## SrPb3 [Pm-3m]
PBE results
cell length a: 5.047 Å
mass density: 9.161 g/cc
average nearest-neighbor distance ⟨dNN⟩: 3.569 Å

## LaOs3Si2 [P6/mmm]
PW91 results
remark: doubtful
density of electronic states g(E) within roughly 0.2 eV on either side of the Fermi level: 0.880 states/eV per atom

## TaMo2 [#69]
PBEsol results
volume: 16 A^3/atom

## SrBaZr2O6 [#123]
PBE results
softest optical mode frequency at q = 0 (negative if unstable): -93.23 1/cm

## GeBi2S2Te2 [#44]
r2SCAN results
volume: 31 A^3/atom

## CsCl-type CsBr [#221], +2.4% biaxial strain in the (110) plane
PET-OMAD-S (machine-learned potential) results
remark: without LO-TO splitting
top zone-centre optical mode: 69 1/cm
experimental value: unstrained CsBr (Pm-3m): highest zone-centre phonon = 76.39 cm⁻¹ (measured phonon dispersion)

## KV2MoO8 [#12]
r2SCAN results
maximum local spin moment: 0.560 Bohr magnetons

## TiIrAl [P3m1]
PET-OMat-S (machine-learned potential) results
VRH shear modulus G: 65.33 GPa
aggregate Young's modulus Y (VRH): 169.9 GPa
elastic constant C11: 248.2 GPa
elastic constant C12: 63.13 GPa
elastic constant C13: 93.63 GPa
elastic constant C33: 291.3 GPa

## Ir3Cu5 [#35]
PET-OMat-S (machine-learned potential) results
remark: without LO-TO splitting
top zone-centre optical mode: 231 1/cm

## ordered InAs0.6Sb0.4 [#160]
MACE-MPA-0+D3(BJ) (machine-learned potential) results
B0: 49 GPa

## Ga2Te3 [#9]
vdW-DF-cx results
volume: 32 A^3/atom

## ordered Ga0.75Al0.25As [#6], +2% biaxial strain in the (001) plane
PBEsol results
largest As–ligand distance in the first coordination shell: 2.497 Å
perpendicular strain ε⊥ along the (001) normal: -0.837 %

## Al3PAs2 [#156]
PBE+D3(BJ) results
elastic constant C13: 38.96 GPa
elastic constant C33: 153.6 GPa
elastic constant C44: 38.40 GPa

## Pt3PdSi2 [Amm2]
MACE-MPA-0 (machine-learned potential) results
remark: without LO-TO splitting
top zone-centre optical mode: 383 1/cm

## AlGa3B4N4As4 [#187]
PBE+D3(BJ) results
volume: 16 A^3/atom

## In3Al4P3As4 [#160], at 4.5 GPa
PBEsol results
cell length a: 3.996 Å
lattice parameter c: 68.75 Å
mass density: 4.428 g/cc
average nearest-neighbor distance ⟨dNN⟩: 2.433 Å
shortest Al–X distance (X in the first shell): 2.398 Å
largest Al–ligand distance in the first coordination shell: 2.434 Å

## ordered CdSe0.5Te0.5 [#156], +3% biaxial strain in the (0001) plane
PBE results
volume: 34 A^3/atom

## ordered TiGe0.5Si1.5 [#21]
PBEsol results
volume: 14 A^3/atom

## NaCl, +2% uniaxial strain along [001]
MS2 results
theoretical band-gap energy: 5.9 eV
experimental value: unstrained NaCl (Fm-3m): band gap = 8.7 eV (single crystal, direct)

## ordered GaP0.75As0.25 [#38], +0.75% uniaxial strain along [100]
PET-MAD-S 1.6 (machine-learned potential) results
volume: 21 A^3/atom

## CrTiCN [R3m]
PET-OMat-S (machine-learned potential) results
elastic constant C44: 81.62 GPa
isotropic Poisson ratio (VRH): 0.294
polycrystalline longitudinal sound velocity: 7.999 km s⁻¹
speed of sound (shear waves, polycrystal): 4.317 km s⁻¹
Debye temperature (elastic): 679.6 K

## ZnTe [P63mc]
PET-MAD-S 1.6+D3(BJ) (machine-learned potential) results
volume: 28 A^3/atom
experimental value: ZnTe (F-43m): volume = 28.22 Å³/atom (diffraction)

## CdSe [#194]
PBE+D3(BJ) results
mass density: 6.937 g/cc
average nearest-neighbor distance ⟨dNN⟩: 2.840 Å
cell length a: 3.996 Å
lattice parameter c: 6.625 Å
smallest separation between any cadmium atom and another atom: 2.840 Å
experimental value: CdSe (cadmoselite, wurtzite type, P63mc): density = 5.66 g/cm³ (X-ray density)

## GaAlNP [R3m]
LDA results
softest optical mode frequency at q = 0 (negative if unstable): 119.6 1/cm